Computed values

Calculations on HfTiSi4 [F222] with DFT-r2SCAN (remark: doubtful: it includes the strain energy of another functional's geometry) yield a heat of formation of -0.47 eV atom⁻¹. With DFT-PBEsol, we obtain for Mo incorporated on the Si sublattice (Mo_Si) in Fe₅Si₃ [P6₃/mcm] (1 out of 12) a DOS near EF (about ±0.4 eV) of 0.842 states/eV per atom, a spin polarisation of the electronic states near the Fermi level of -31.10 %, a net spin magnetization integrated over the cell of 27.14 μ_B and a maximum local spin moment of 1.758 μ_B. With HSEsol, we obtain for K2NiF4-type Ba₂ZrO₄ a theoretical largest eigenvalue gap in the neighborhood of the Fermi level of 4.553 eV and a theoretical gap between the highest occupied and lowest unoccupied levels of 4.553 eV. With DFT (LDA), we obtain for a (100)-oriented ZrNi₅B₂ surface [Immm] (slab thickness = 8.4 Å) (remark: doubtful: it includes the strain energy of another functional's geometry) a surface formation energy of 3.09 J/m2. Calculations on YMnCrSi₂ [I-4m2] with DFT-r2SCAN yield a unit-cell edge length a of 4.009 Å and a unit cell dimension c of 10.50 Å. With TPSS, we obtain for Hf incorporated on the Ta sublattice (Hf_Ta) in TaVO₅ [Pnma] (1 out of 4) a theoretical largest eigenvalue gap in the neighborhood of the Fermi level of 2.332 eV and a theoretical gap between the highest occupied and lowest unoccupied levels of 0.000 eV. Calculations on beta-As₂Te₃ with r2SCAN+D3(BJ) yield a unit-cell edge length a of 4.046 Å and a unit cell dimension c of 29.76 Å. Measurements on it find a = 4.047, c = 29.492 Å (300 K, powder diffraction). With DFT-PBEsol, we obtain for Ga incorporated on the Ge sublattice (Ga_Ge) in Ti₃Ge [Pm-3n] (1 out of 8) a DOS near EF (about ±0.4 eV) of 1.382 states/eV per atom. With DFT-PBEsol, we obtain for a (111)-oriented Na₂PdH₆ surface [Fm-3m] (slab thickness = 8.3 Å) an EA of 2.50 eV. With r2SCAN+D3(BJ), we obtain for TeP₂O₆Cl₂ [P-3] an average electron effective mass of 3.03 m₀. Calculations on Nb incorporated on the Ta sublattice (Nb_Ta) in TaCo₃ [I4/mmm] (1 out of 8) with DFT-r2SCAN yield a substitutional energy of 0.23 eV. Calculations on ScTiAg₄ [P4/mmm] with DFT-PBEsol yield a minimum optical phonon frequency ω_min at the Γ point (imaginary modes negative) of 86.89 1/cm. Calculations on CdHg₄Se₂Te₃ [R3m] with MACE-MPA-0 (machine-learned potential) yield a heat of formation of -0.25 eV atom⁻¹. Calculations on neutral As on the Al site (As_Al) in Ga₆AlBAs₈ [Pm] (64 atoms/cell) with DFT-HSE06 (remark: doubtful) yield a theoretical largest eigenvalue gap in the neighborhood of the Fermi level of 0.706 eV. Calculations on CaPtGe [P2₁/c] with OFR2 yield a DOS near EF (about ±0.4 eV) of 0.275 states/eV per atom. Calculations on a (11-20)-oriented Sn₂Ge₃Se₂Te₃ surface [R3m] (slab thickness = 6.3 Å) with SCAN yield an ionization potential (IP) of 5.05 eV. Calculations on a (10-10)-oriented CoGa₂Al₆ surface [P-62m] (slab thickness = 5.9 Å) with DFT-r2SCAN yield a theoretical bandgap energy of 0.00 eV. Calculations on a (100)-oriented BeZnSn₂As₄ surface [I-4] (slab thickness = 14.3 Å) with PBEsol+D3(BJ) yield an ionization potential (IP) of 4.89 eV. With DFT-PBEsol, we obtain for a (100)-oriented Mg₆CuZn surface [I4/mmm] (slab thickness = 8.8 Å) a surface formation energy of 0.85 J/m2. With DFT-PBEsol, we obtain for Pt incorporated on the Al sublattice (Pt_Al) (6-fold site) in sillimanite (Al₂SiO₅) [Pnma] (1 out of 8) a theoretical gap between the highest occupied and lowest unoccupied levels of 0.612 eV. Calculations on Mo substituting for Ta in TaRhCo4 [F-43m] (1 in 4) with optB86b-vdW (remark: doubtful: it includes the strain energy of another functional's geometry) yield a substitutional energy of 1.11 eV. With DFT-HSE06, we obtain for a (110)-oriented ScHfCuGa surface [F-43m] (slab thickness = 6.9 Å) a theoretical bandgap energy of 0.00 eV. With DFT-PBEsol, we obtain for a (11-20)-oriented La₄N₂O surface [R-3m] (slab thickness = 3.6 Å) a theoretical bandgap energy of 0.00 eV. With HSE12, we obtain for the (10-10) surface of MgCd3Zn2S6 [P31m] (6.0 Å film) an EA of 3.29 eV.